| Compound | Symmetry | Case | Theory | Remark | Volume per atom [Å³ per atom] | experimental value |
|---|---|---|---|---|---|---|
| GdO2 | P42/mnm | - | PBEsol+U | - | 16 | - |
| rhombohedral CdAlSbTe | R3m | - | LDA | - | 30 | - |
| tetragonal RuRhCo2Al4 | I4/mmm | ε_biax = -1.5% in the (001) plane | PBEsol | - | 12 | - |
| trigonal ordered Hg0.375Zn0.625S0.75Se0.25 | P3m1 | - | r2SCAN | - | 23 | - |
| trigonal ordered W0.5Mo0.5S1.25Te0.75 | P3m1 | -1.6% strain applied along the [11-20] axis | PET-OMat-S+D3(BJ) (machine-learned potential) | - | 20 | - |
| tetragonal Cr7Ga | I4/mmm | - | SevenNet-0 (machine-learned potential) | - | 12 | - |
| orthorhombic Au6Cu2Zn | Fmmm | - | PBEsol | - | 15 | - |
| CsNbCl3 | P63/mmc | - | MACE-MPA-0 (machine-learned potential) | doubtful: it relaxed to a cell whose proportions differ from the given one's by over 8% | 29 | - |
| 4H-germanium | - | - | LAK | - | 24 | Ge (Fd-3m): volume 22.64 Å³/atom (298 K, diffraction) |
| tetragonal MgBi2O6 | P42/mnm | ε_biax = -1% in the (001) plane | r2SCAN | - | 13 | - |
| orthorhombic Ni3AgCuGa3 | Pmm2 | ε_biax = +1.5% in the (100) plane | PET-MAD-S 1.6 (machine-learned potential) | - | 13 | - |
| HgGa4As4S | R3m | - | HSE06 | - | 23 | - |
| trigonal Ge6SiC | P3m1 | ε_biax = -3.6% in the (0001) plane | N12 | - | 18 | - |
| orthorhombic Li6TaBiO8 | Fmm2 | -3% strain applied along the [010] axis | HSE06 | - | 10 | - |
| orthorhombic strontium molybdenum trioxide | Imma | ε_biax = +0.8% in the (001) plane | r2SCAN | - | 13 | - |
| trigonal AgCu3Al6 | P3m1 | - | r2SCAN | - | 15 | - |